Simulation summary

At the r²SCAN level, Gd4Cr4SiO20 in I41/a shows a B0 of 100 GPa.
At the HSE level, Cu2HgTeI2 in Cmc21 shows a calculated band gap of 2.0 eV.
At the r²SCAN level, LiRh2Si2 in P4/mbm shows a ΔEf of -0.8 eV per atom.
According to r²SCAN, Zr8Si2C7 in R-3m has a total magnetic moment per atom of 0.0 μB per atom.
At the r²SCAN level, AgZr6P3S6 in P-31m shows a volume of 21 Å³ per atom.
At the r²SCAN level, HfTiNbSnB5 in P-6m2 shows a total magnetic moment per atom of 0.0 μB per atom.
According to r²SCAN, KCuNpS3 in Cmcm has a crystallographic density Dx of 5.07 g/cm3, a signed distance to the hull of all other phases (positive above) of -70 meV/atom and a cohesive energy of the solid of 4.54 eV per atom.
At the r2SCAN+U level, TiV2O6 in P42/mnm shows an overpotential for the oxygen evolution reaction (OER) of 0.66 V, a ΔG_O* − ΔG_OH* of 1.53 eV, a Gibbs free energy of OH adsorption of 0.57 eV and an absolute deviation of the OH* → O* reaction free energy from 1.6 eV of 0.07 eV.
According to GGA-PBEsol, B20 CoSi in P213 has a B0 of 242 GPa. In the lab, it shows a bulk modulus of 207 GPa.
According to r²SCAN, SiO2 in I-42d has a crystallographic density Dx of 2.23 g/cm3, a signed distance to the hull of all other phases (positive above) of 6 meV/atom and a cohesive energy of the solid of 6.47 eV per atom. Experimentally, SiO2 (amorphous, fused quartz glass) has a density of 2.2 g/cm³ (293 K). Experimentally, SiO2 (phase not stated) has a cohesive energy of 445.8 kcal/mol (atomization energy per formula unit).
At the r²SCAN level, ordered Na0.75Li0.25CO2 in P1 shows a G-modulus of 20 GPa and a Young's modulus E of 50 GPa.
At the r²SCAN level, BaPbTi2O6 in I4mm shows a total magnetic moment per atom of 0.0 μB per atom.
According to r²SCAN, a (0001) slab of Al2Nb6O11 in P-3m1 (remark: on (0001), C next to Al, H to O) has a r2SCAN dissociative adsorption energy of CH4 (adjacent fragments) of 0.05 eV.
According to r²SCAN, ZnBe3O4 in I-42m has a G-modulus of 113 GPa and a Young's modulus E of 286 GPa.
At the r²SCAN level, ordered W0.8Mo0.2 in I4/m shows a volume of 16 Å³ per atom.
According to r2SCAN+rVV10, Nb3MoTe6OF23 in P1 has a B0 of 18 GPa.
According to r²SCAN, beta-SO3 has a B0 of 9 GPa.
According to r²SCAN, Li4Mg24Zn8Hf3O40 in P1 has a volume of 10 Å³ per atom.
At the HSE level, NdCuO3 in Pnma (remark: 4f levels left out) shows a calculated band gap of 1.4 eV.
At the r²SCAN level, the (011) surface of Ti6Ge5 in Ibam shows a surface formation energy of 1.7 J/m^2.
According to r2SCAN+rVV10, GaAsO4 in C2221 has a total magnetic moment per atom of 0.0 μB per atom.
According to r²SCAN, BiNbO4 in Pnna has a crystallographic density Dx of 7.23 g/cm3, a signed distance to the hull of all other phases (positive above) of -38 meV/atom and a cohesive energy of the solid of 5.65 eV per atom. Experiment gives BiNbO4 (phase not stated) a density of 7.297 g/cm³ (from XRD lattice parameters).
At the r²SCAN level, Tl2Zr4N3 in R-3m shows a ΔEf of -1.3 eV per atom.
At the HSE06+D3 level, KBi(BO3)2 in R-3 shows a ΔEf of -1.9 eV per atom.
At the r2SCAN+rVV10 level, BaPbS2 in Amm2 shows a G-modulus of 25 GPa and a Young's modulus E of 62 GPa.
According to r²SCAN, Na3B4C32 in P2/m has a G-modulus of 78 GPa and a Young's modulus E of 189 GPa.
At the r²SCAN level, a (10-1) slab of Y5NbWO12 in C2 shows a surface formation energy of 1.4 J/m^2.
According to HSE, GdZr6NbO16 in P1 has a calculated band gap of 4.9 eV.
At the r²SCAN level, ZnB12N2 in R-3m shows a ΔEf of -0.3 eV per atom.
At the HSE level, Lu2Hf2O7 in C2/m shows a calculated direct band gap of 5.97 eV.
At the HSE level, Sr3CrO5 in P4/ncc shows a calculated band gap of 3.5 eV.
At the r2SCAN+rVV10 level, a neutral Cd monovacancy in BaCd4Al12Se9S12 in Cmm2 shows a total magnetic moment difference (cell with one vacancy minus perfect cell) of 0.00 μ_B.